We ran DFT-PBEsol on NiSc3Zn2 (Cmmm) and found that its calculated band gap Eg is 0.0 eV.

When ZnP2 (Pna21) is calculated with DFT-HSE06, the calculated band gap Eg is 2.2 eV. Experiment gives ZnP2 (P41212) a band gap of 2.18 eV (single crystal, 293 K).

When the (100) surface of BaVAs2O8 (C2/m) (8.2 Å film) is calculated with HSE12s, the calculated band gap Eg is 2.2 eV.

When the (001) surface of Pt4In (Imma) (20.8 Å film) is calculated with SOGGA, the calculated band gap Eg is 0.0 eV.

When the (11-20) surface of GeO6SrTe (P312) (5.1-Å-thick slab) is calculated with DFT-HSE06, the calculated band gap Eg is 3.9 eV.

When BaGa2LaPd2 (P-3m1) is calculated with DFT-HSE06, the calculated band gap Eg is 0.0 eV.

When a sheet of In4SSe3 is calculated with GW (G0W0 from r2SCAN), the calculated band gap Eg is 3.2 eV.

We ran N12 on the (110) surface of Cs2H6Si (Fm-3m) (8.9-Å-thick slab) and found that its calculated band gap Eg is 2.2 eV.